Task: estimate the PBE result for face-centered cubic iridium.
Answer: ħω_p (directional average) 10.38 eV, orientationally averaged ρλ figure of merit 3.746 10⁻¹⁶ Ω m², Poisson's ratio (Voigt–Reuss–Hill average) 0.239, longitudinal sound speed in the polycrystalline material 5.420 km s⁻¹, transverse acoustic velocity vT in polycrystalline form 3.172 km s⁻¹ and Debye temperature derived from elastic moduli 429.3 K
As measured, it has a Poisson's ratio of 0.262 (fcc, 298 K, annealed), a longitudinal speed of sound of 5.38 km/s (298 K), a transverse speed of sound of 3042 m/s (polycrystal, 293 K) and a Debye temperature of 420 K (calorimetric, limit T to 0 K). As measured, Ir (Fm-3m) has a product of resistivity and mean free path of 3.8 10⁻¹⁶ Ω m² (film, 295 K, by Fuchs' model, Fuchs-Sondheimer fit of resistivity against thickness).

Task: estimate the HSE06 result for the (0001) surface of MoPb2 (P6422) (10.1 Å film).
Answer: workfunction 3.73 eV

Task: estimate the PBEsol result for a (11-20)-oriented surface of titanium tungsten aluminum carbide (TiW3Al2C2) (P3m1) (d_slab = 6.0 Å).
Answer: surface energy per unit area 2.87 J m⁻²

Q: What does PET-OMat-S (machine-learned potential) give for diamond cubic silicon (Fd-3m)?
A: The cell volume per atom is 20.4 Å3/atom.
Experimentally, Si (Fd-3m) has a volume of 20.02 Å³/atom (diffraction).

Task: estimate the PBE result for a (10-10)-oriented surface of platinum ditelluride (PtTe2) (P-3m1) (d_slab = 3.5 Å).
Answer: average nearest-neighbor distance 2.649 Å, height difference between the highest and lowest nuclei in the film 1.619 Å and shortest interatomic distance 2.649 Å

Task: estimate the PBE result for a (110)-oriented surface of TiGeSi (F222) (d_slab = 6.4 Å).
Answer: workfunction 4.61 eV

Task: estimate the PBE result for bilayer iridate Ir2Sr3O7 (Ccce) (remark: doubtful).
Answer: average DOS within approximately ±0.4 eV of the Fermi level 0.519 states/eV per atom

Task: estimate the PBE result for a (001)-oriented surface of hafnium titanium silicide (HfTiSi4) (P2/c) (d_slab = 12.2 Å).
Answer: workfunction 4.65 eV

Q: What does HSE06 give for a (11-20)-oriented surface of calcium nitride hydride (Ca2NH) (P-3m1) (d_slab = 7.0 Å)?
A: The calculated lowest direct band-gap energy E_dir is 1.513 eV.

Q: What does r2SCAN give for a (111)-oriented surface of cesium tellurium iodide (Cs2TeI6) (Fm-3m) (d_slab = 20.1 Å)?
A: The calculated lowest direct band-gap energy E_dir is 1.590 eV.

Q: What does HSE06@PBE give for a (010)-oriented surface of hafnium silicate (HfSiO4) (Cmmm) (d_slab = 9.8 Å)?
A: The calculated band gap is 2.97 eV.
Experiment gives bulk HfSiO4 (amorphous) a band gap of 6.0 eV.

Task: estimate the PBEsol result for Al4SiO8 (C2/m).
Answer: ΔEf -3.04 eV/atom